Calculated properties

With GFN1-xTB (tight binding), we obtain for HfSi5C6 in P3m1 (remark: without LO-TO splitting) an ω_max(Γ) of 857 cm^-1.
Calculations on Hf₂N₂O in Cmc2₁, orthorhombic with GGA-PBE yield a formation energy of -2.08 eV atom⁻¹.
With GGA-PBEsol, we obtain for Cs2Pt3S2Se2 in Fmm2 (+1% biaxial strain in the (001) plane) a maximum first-shell bond length around platinum of 2.467 Å and an out-of-plane strain normal to (001) of -1.126 %.
Calculations on Sr₂F₃Cl in R3m, rhombohedral with SevenNet-0 (machine-learned potential) yield a volume per atom of 20.6 Å³/atom.
Calculations on VW₂CN₂ in Amm2, orthorhombic with GGA-PBEsol yield a formation energy of -0.56 eV atom⁻¹.
Calculations on berthierite (FeSb₂S₄) (-2.4% biaxial strain in the (001) plane) with PET-OMAD-S (machine-learned potential) yield a volume per atom of 18.5 Å³/atom. Measurements on unstrained FeSb2S4 (Pnma) find a volume of 21.77 Å³/atom (diffraction).
Calculations on ordered InGa₀.₅Al₀.₅S₃ in P6̄m2, hexagonal (at 0.5 GPa) with GGA-PBEsol yield an electron effective mass m* of 0.09 mₑ.
Calculations on a 2D form of BiIn₂SbTe₆ (-1% uniaxial strain along a shortest lattice vector) with HSEsol (remark: doubtful: the step to a band edge, which was taken from another method's bands, may not hold here) yield an electron affinity (EA) of 5.12 eV.
With GW (G0W0 from PBE), we obtain for zincblende boron monophosphide a calculated bandgap of 1.98 eV. Experiment gives it a band gap of 2.0 eV (adamantine, 300 K).
With optB88-vdW, we obtain for PtNiCu₂ in R3m, rhombohedral a magnetic moment of 0.09 μB per atom.
Calculations on HfSn3C4 in P-43m with LAK yield a calculated lowest direct band-gap energy E_dir of 2.764 eV.
With GGA-PBEsol, we obtain for ordered In₀.₇₅Ga₀.₂₅P in R3m, rhombohedral (+3% uniaxial strain along [0001], other dimensions held) an average nearest-neighbour interatomic distance of 2.495 Å, a shortest P nearest-neighbour distance of 2.394 Å and a maximum first-shell bond length around phosphorus of 2.599 Å.